| crystal | space group | system | method | remark | result | observed |
|---|---|---|---|---|---|---|
| Al2In2PAsSb2 | Cm | - | r²SCAN | - | density 4.689 g cm⁻³; average nearest-neighbour interatomic distance 2.543 Å; unit cell dimension a 14.29 Å; cell parameter along the b axis 4.279 Å; c 7.443 Å; lattice angle β of the conventional cell 99.91 degrees | - |
| Sc2S | P6_3/mmc | - | GGA-PBEsol | - | ρ(300 K) 76.1 uOhm cm | - |
| Al4N2AsSb | Pmm2 | - | PET-OMAD-S (machine-learned potential) | doubtful: it relaxed to a cell whose proportions differ from the given one's by over 8% | E_form -0.48 eV/atom | - |
| BaSnF6 | Fm-3m | +1.6% biaxial strain in the (001) plane, other dimensions held | r²SCAN | - | average nearest-neighbour interatomic distance 2.055 Å; distance from barium to the closest atom in its first coordination shell 2.585 Å; maximum distance from Ba to its first-shell neighbors 2.651 Å | - |
| LiAgGa2Se4 | I-4 | - | HSE | - | bulk elastic modulus 46 GPa | - |
| VHf2NbC4 | Cmmm | at the lattice parameters of VTa2NbC4 | r2SCAN+SOC | - | calculated E_gap 0.00 eV | - |
| MoGaO4 | Cmmm | - | LDA | without LO-TO splitting | highest Γ-point phonon frequency 836 cm⁻¹ | - |
| MgCdS2 | R3m | - | LDA | - | structural energy difference relative to the P-4m2 form 1.95 meV per atom | - |
| BeZnPbTe3 | Cc | - | SevenNet-l3i5 (machine-learned potential) | - | lowest q = 0 optical phonon frequency ν_opt (minus sign if imaginary) 24.26 cm⁻¹ | - |
| Sc2CuAgSn2S6 | Cm | - | HSE | - | density 4.346 g cm⁻³; average nearest-neighbour interatomic distance 2.445 Å; unit cell dimension a 13.71 Å; cell parameter along the b axis 3.785 Å; c 10.18 Å; lattice angle β of the conventional cell 91.96 degrees | - |
| HfSnS2Se2 | Imm2 | - | r²SCAN | - | electron effective mass m* 0.24 mₑ | - |
| WIn2AsO8 | Cmmm | - | GGA-PBEsol | - | lowest q = 0 optical phonon frequency ν_opt (minus sign if imaginary) -28.97 cm⁻¹ | - |
| SrZrPbO5 | P-1 | - | SevenNet-0 (machine-learned potential) | - | G_Hill 34.79 GPa; Young's modulus (Voigt–Reuss–Hill average) 90.52 GPa; Poisson's ratio (Hill) 0.301; v_L (polycrystal) 4.493 km s⁻¹; aggregate shear-wave velocity V_S 2.398 km s⁻¹; θ_D^el 316.6 K | - |
| SrLa2Zn3 | P4/mmm | - | GGA-PBEsol | - | bulk elastic modulus 43 GPa | - |
| InGaAl2P2Sb2 | P2 | under biaxial strain of +2.4% in the (001) plane, other dimensions fixed | LDA | doubtful: the gap is so narrow that the bands may be crossed or inverted | calculated E_gap 0.07 eV | - |
| VPtO4 | I41md | - | r²SCAN | not the ground state | largest local magnetic moment (spin contribution) 0.872 Bohr magnetons | - |
| Zr2MnFeRu4 | I4/mmm | - | PET-OMat-S (machine-learned potential) | - | volume 15.5 Å3/atom | - |
| Cd2Zn5S4Se3 | R3m | - | r²SCAN | - | electron effective mass m* 0.16 mₑ | - |
| WMoSe4 | R3m | - | r2SCAN+rVV10 | without LO-TO splitting | highest Γ-point phonon frequency 354 cm⁻¹ | - |
| La3CuGe3 | Imm2 | -3% biaxial strain in the (001) plane | r²SCAN | - | density of states within about 0.2 eV of the Fermi energy 0.731 states/eV per atom; energy relative to the unstrained structure 20.31 meV per atom; average in-plane normal stress (+ tensile, − compressive) -4.536 GPa | - |
| Ti3Cu2Pd | P4/mmm | - | GGA-PBEsol | - | bulk elastic modulus 152 GPa | - |
| hexagonal diamond Si | P63/mmc | +1.5% biaxial strain in the (0001) plane | EDIP (force field) | without LO-TO splitting | highest Γ-point phonon frequency 625 cm⁻¹ | unstrained Si (4-layer polytype, P63/mmc): highest zone-centre phonon 516 cm⁻¹ (powder, Raman at room temperature) |
| GaAl6As5Sb2 | R3m | - | r²SCAN | - | E_form -0.47 eV/atom | - |
| tetragonal AgInSe2 | - | - | LDA | - | volume 26.7 Å3/atom | volume 27.27 Å³/atom (diffraction) |
| SrPb5Te6 | C2/m | +1.5% equibiaxial strain in (010) | DD-RSH-CAM | - | calculated smallest valence-to-conduction band gap at the same k-point 1.433 eV | - |
| YScO3 | Imma | under 5 GPa | HSE06+BSE | - | refractive index n at 589 nm with electron-hole interaction 2.158 | - |
| MoSi2-type Au2Al | - | under uniaxial strain of +1.6% in the [110] direction, other dimensions fixed | r²SCAN | - | density of states within about 0.2 eV of the Fermi energy 0.230 states/eV per atom; mean magnitude of the group velocity on the Fermi surface 12.19 10⁵ m/s; energy relative to the unstrained structure 2.444 meV per atom; applied uniaxial stress (σ > 0 for tension) 2.811 GPa | - |
| NbTa3 | P4/mmm | - | GGA-PBEsol | - | density 14.97 g cm⁻³; average nearest-neighbour interatomic distance 2.840 Å; unit cell dimension a 4.632 Å; c 3.286 Å; avg. NN distance at the Ta site (8 neighbors) 2.840 Å | - |
| TiV6Ga | Amm2 | - | PET-OMat-S (machine-learned potential) | - | volume 14.0 Å3/atom | - |
| ScInN2 | C2/m | - | GGA-PBEsol | - | electron effective mass m* 0.44 mₑ | - |
| Tl2CdZnF6 | P4/mmm | under biaxial strain of +2.4% in the (001) plane, other dimensions fixed | DD-RSH-CAM+SOC | - | calculated E_gap 6.47 eV | - |
| CsAcSSe | R3m | - | HSE | - | calculated smallest valence-to-conduction band gap at the same k-point 3.708 eV | - |